Task: estimate the DFT (r2SCAN) result for melilite-type Ca2ZnSi2O7.
Answer: refractive index for light polarized perpendicular to the c axis 1.700 and refractive index for polarisation parallel to the c-axis 1.691
Measurements on Ca2ZnSi2O7 (P-421m) find a refractive index of 1.669 (at 589 nm, in the basal plane) and a refractive index of 1.657 (at 589 nm, along c).